[r2SCAN] Cu3Al10Se17 (C2), (20-3) surface: surface energy γ = 0.48 J/m2
[r2SCAN] Fe2CoIr (Fm-3m): largest atom-resolved magnetic moment = 3.27 μB, volume magnetization μ_0M = 2.13 T, absolute value of the spin polarization at E_F = 59 %, energy change from FM to the most stable non-FM ordering = 182 meV per magnetic atom
[r2SCAN] Rb4NaTiWO3F9 (Pm): cell volume per atom = 16.6 Å^3/atom
[r2SCAN+rVV10] BaZnSbF (P4/nmm): bulk elastic modulus = 49 GPa
[r2SCAN] HgBeO2 (I-42d): electronic part of the relative permittivity at the r²SCAN level = 6.12
[r2SCAN] Ba2Sn3O8 (C2/m): cell volume per atom = 16.2 Å^3/atom
[r2SCAN] ordered Hf0.5Zr0.5O2(1 1 1) surface (Pc): surface energy γ = 1.39 J/m2
[r2SCAN+U] NiAl2GeO6(1 3 0) surface (Pna21): surface energy γ = 1.57 J/m2
[HSE06, as a correction to r2SCAN+rVV10] BaGeN2 (Cmce), (010) surface, atoms: as cut: IP (HSE06) = 2.17 eV, electron affinity (EA) from the HSE06 hybrid functional = -1.30 eV
[PET-MAD] Ga17As15(1 1 0) surface (I-43m): ΔE_ads of undissociated H2 (relaxed and computed with an ML potential) = -0.16 eV
[r2SCAN] Zn5In4N6 (R-3m): bulk elastic modulus = 104 GPa
[r2SCAN] NiGaSi(1 1 1) surface (F-43m), no spin: surface energy γ = 1.38 J/m2
[r2SCAN+rVV10] Li4Al2SbTe2I3 (P-4m2): computed E_gap = 1.82 eV
[a calculation of effective masses (r2SCAN on HSE06's structure, without spin-orbit coupling)] α-BiB3O6 (C2): splitting between the spin-up and spin-down conduction band minima = 0.00 eV, energy separation to the next conduction band at the CBM = 1.70 eV, minimum VB1–VB2 splitting over states near the VBM = 0.44 eV, m_h* along the lightest direction = 1.20 m₀, m_h* along the heaviest direction = 34.99 m₀, depth of the highest opposite-spin valence state below the valence band maximum = 0.00 eV
[r2SCAN+rVV10] Sb2TeSe2 (Pnma): cell volume per atom = 29.3 Å^3/atom [expt.: Sb2TeSe2 (R3m): volume = 28.79 Å³/atom (diffraction)]
[r2SCAN+rVV10] LaNb7S16 (Pmma): cell volume per atom = 20.6 Å^3/atom